Simulation summary

* WPt4Ag3 [I4/mmm]: HSE06 N(E) within ~0.2 eV of EF 0.336 states/eV per atom
* Bi₈Te₃ [R3̄m], [0001] axis strained uniaxially by -1%: r2SCAN+D3(BJ) lattice parameter a 4.491 angstrom, unit-cell parameter c 65.94 angstrom, calculated density 8.887 g cm⁻³, mean nearest-neighbour (NN) spacing 3.084 angstrom, shortest center-to-vertex distance in the Te coordination polyhedron 3.083 angstrom, longest Te–X distance (X = first-shell neighbor) 3.256 angstrom
* Nb2Re2STe7 [P3m1]: r2SCAN (remark: doubtful) electron spin polarization in an energy window around EF 7.88 %
* Zr4C2TeSe [P-6m2]: SevenNet-l3i5 (machine-learned potential) formation energy from the elements -1.1 eV per atom
* MgCrH₆ [R3̄]: PBEsol magnetic moment 0.3 μB/atom
* ordered Ge₂.₅Si₂.₅C [Cm], [010] axis strained uniaxially by +1.6%: r2SCAN longest Si–X distance (X = first-shell neighbor) 2.475 angstrom, average transverse strain -0.311 %
* NaZnF₃ [R3c]: PET-MAD-S 1.6 (machine-learned potential) volume 12 A^3/atom [experiment: NaZnF3 (Pnma): volume 11.72 Å³/atom (293 K, diffraction)]
* Pd4AuIn [C2/m], -0.8% biaxial strain in the (001) plane: LDA computed band gap 0.0 eV
* Pb3SnS2Se2 [Pmm2], +1% uniaxial strain along [100]: PET-OMAD-S (machine-learned potential) volume 27 A^3/atom
* Ru₃Co₂Al₅ [R3̄m], P = 6 GPa: LAK N(E) within ~0.2 eV of EF 0.442 states/eV per atom
* CaCoSn [P4/nmm]: PBEsol+SOC magnetic moment 0.2 μB/atom
* 6H-SiC [P63mc]: B3PW91 computed Eg^dir 4.613 eV, median optical transition energy 9.136 eV [experiment: SiC (3C, F-43m): smallest direct gap 5.8 eV (X5v-X1c critical point transition, assigned with band calculation, reflectivity)]